Mg2Nb2O7 in C2/m was studied in HSE06, where its calculated energy band gap equals 5.1 eV.

A neutral V_Au center in AuCa3Pd2 in Cmmm (24-atom cell, from the pure elements) was studied in LDA (remark: doubtful: it includes the strain energy of another functional's geometry), where its defect formation energy equals 1.7 eV.

Cd substituting for Zn in Pt5PdZn2 in Pbam (1 in 8) was studied in PBEsol, where its DOS near EF (about ±0.4 eV) equals 0.792 states/eV per atom.

K8BC7 in P1 (middle pair) was studied in WC, where its calculated occupied-unoccupied gap equals 0.712 eV.

Within PBEsol, a neutral N_i center in AgBi2O6Pt in R3 (30-atom cell, from the pure elements) is found to have a defect formation energy of 1.9 eV.

Within HSE06, the (11-20) Cd3MgTe5Zn surface in R3m (6.8 Å film) is found to have a VBM depth below vacuum of 5.9 eV.

Au3W in Fm-3m was studied in r2SCAN, where its formation enthalpy equals 0.6 eV/atom.

Within PBEsol+DMFT, AlSbTi4 in C2/m is found to have a largest long-lived d-shell local moment in the paramagnetic state of 0.166 μB, a maximum instantaneous local moment of a d shell of 1.678 μB and a ratio of the quasiparticle effective mass to the band mass of 1.193.

A two-dimensional (2D) nanosheet of Mo2S5Se3Sn2 in Cm (1 layer) was studied in r2SCAN+D3(BJ), where its formation enthalpy equals -0.4 eV/atom.

Within HSE06, CoNb3 in Pm-3n is found to have a DOS near EF (about ±0.4 eV) of 0.579 states/eV per atom.

Within r2SCAN, the (10-11) Cd2EuSb2 surface in P-3m1 (10.7 Å film) is found to have a surface energy σ of 0.4 J/m^2.

PbSbO2I in Cmcm was studied in PBEsol, where its static dielectric constant κ equals 27.

Within PBEsol, a Mg_In center in InLaNi2 in Pmma (1 in 8) is found to have a DOS near EF (about ±0.4 eV) of 0.671 states/eV per atom.

Within HSE06, the (001) Ca3CuRh surface in Pmmn (12.9 Å film) is found to have a vacuum work function of 3.1 eV.

A neutral Se-on-S antisite (site 1 of 2) in Cd5S3Se2 in C2 (30-atom cell, from the pure elements) was studied in r2SCAN, where its defect formation energy equals 0.1 eV.

Within PBEsol, Ca2GeSnSr4Te8 in C2/m is found to have a V/N of 33 Å³ per atom.

Within PBEsol, NiPt3W in C2/c (remark: without LO-TO splitting) is found to have a highest phonon wavenumber at q = 0 (without LO–TO splitting) of 213 cm⁻¹.

Within SevenNet-0 (machine-learned potential), Pb2Sn2Ta11Ti in C2 is found to have a GH of 42.02 GPa, a VRH Young's modulus of 116.7 GPa, a maximum zone-centre vibrational frequency of the computational cell of 179.9 cm⁻¹, an excess enthalpy over a mechanical mixture of F4132 Ti6SnPb and F4132 Ta6SnPb of 3.093 meV atom⁻¹, an isotropic Poisson ratio (VRH) of 0.388 and a longitudinal sound velocity vl (polycrystalline) of 3.967 km/s.

the (100) Al3As5BGa surface in Imm2 (7.7 Å film) was studied in PBEsol, where its VBM depth below vacuum equals 5.0 eV.

Within r2SCAN, Al2Au2Sr in I4/mmm is found to have a DOS near EF (about ±0.2 eV) of 0.469 states/eV per atom.

Within BEEF-vdW, Cu2Mg3Rh in P-3m1 is found to have a DOS near EF (about ±0.2 eV) of 0.388 states/eV per atom.

Within PET-OMat-S (machine-learned potential), Al2BGa2P5 in Cm is found to have a formation enthalpy of -0.4 eV/atom.

Au substituting for Cu in Pd3CuGa2 in P4/mmm (1 in 4) was studied in HSE06, where its DOS near EF (about ±0.4 eV) equals 0.282 states/eV per atom.

Within HSE06, the (001) surface of CdSnO2 in P21/m (15.3 Å film) is found to have a calculated smallest direct gap of 1.985 eV.

A Lu_Nb center (7-fold site) in Nb5Te4 in I4/m (1 in 15) was studied in r2SCAN (remark: doubtful: the cells may differ in a second way, such as a distortion that only some of them made, so their differences needn't come from the stated change), where its unit cell dimension c equals 4.108 Å, its average distance from the dopant site to its 7 nearest neighbors equals 3.022 Å and its change in average atomic volume equals 9.575 %.

W2N3 in P63/mmc was studied in r2SCAN+D3(BJ), where its cell parameter a equals 2.888 Å, its unit cell dimension c equals 15.38 Å, its calculated density equals 12.24 g/cm3, its mean nearest-neighbour (NN) spacing equals 2.045 Å and its mean spacing of neighbouring layers equals 7.692 Å. When it is measured, a = 2.89, c = 15.286 Å.

Within PBEsol, Pd substituting for Ni in Co2NiB in C2 (1 in 8) is found to have a substitution energy E_sub of 0.8 eV.

AsLaNiRhSn in P4/nmm was studied in SevenNet-0 (machine-learned potential), where its V/N equals 20 Å³ per atom.

Ge3SiSn3 in P1 was studied in PBEsol, where its DOS near EF (about ±0.4 eV) equals 0.116 states/eV per atom.

the (001) Ca2FN surface in Fd-3m (4.9 Å film) was studied in HSE06, where its VBM depth below vacuum equals 3.3 eV.

Within PBEsol+D3, Br4GeLa4Si in P2/m is found to have an excess enthalpy over a mechanical mixture of R-3m La2SiBr2 and R-3m La2GeBr2 of 0.036 meV atom⁻¹.

Within PET-OMat-S (machine-learned potential), Mo3Nb2TaW3 in Cm is found to have an aggregate shear-wave velocity VS of 2.571 km/s and a Debye temperature derived from elastic moduli of 336.5 K.